First-principles data

compound & symmetry & case & method & cell volume per atom [Å³/atom] & expt. \\
\hline
TeBi2 & P-3m1, trigonal & at 1 GPa & PET-MAD-S 1.6+D3(BJ) (machine-learned potential) & 33.9 & - \\
B6As5Sb & Cm, monoclinic & biaxially strained by -2% in the (001) plane & CHGNet 0.3.0 (machine-learned potential) & 14.6 & - \\
TaMoRu3Co3 intermetallic & P-4m2, tetragonal & - & r2SCAN & 13.0 & - \\
yttrium aluminum gallium nitride (YAl2GaN4) & Cmmm, orthorhombic & - & r2SCAN & 10.3 & - \\
V5Ru3 intermetallic & P4/mmm, tetragonal & - & PBEsol & 13.0 & - \\
wurtzite-stannite copper cadmium germanium sulfide & - & biaxially strained by -1% in the (010) plane & PET-MAD-S 1.6 (machine-learned potential) & 19.6 & unstrained Cu2CdGeS4 (Pmn21): volume = 19.85 Å³/atom (diffraction) \\
Na2PtF6 & P-3m1 & - & SCAN & 12.0 & - \\
titanium platinum ruthenium silicide (TiPtRu2Si4) & Pm, monoclinic & - & PBEsol & 14.1 & - \\
CeIrCoSi2 & I-4m2 & - & LDA & 15.4 & - \\
RhSn & C2/m & - & PET-OMat-S (machine-learned potential) & 17.8 & RhSn (P213): volume = 16.92 Å³/atom (diffraction) \\
ruthenium germanide (Ru3Ge) & Fm-3m, cubic & - & GAM & 14.1 & - \\
Pb7SnSe8 & Fm-3m & -1% biaxial strain in the (001) plane & HSE06 & 28.6 & - \\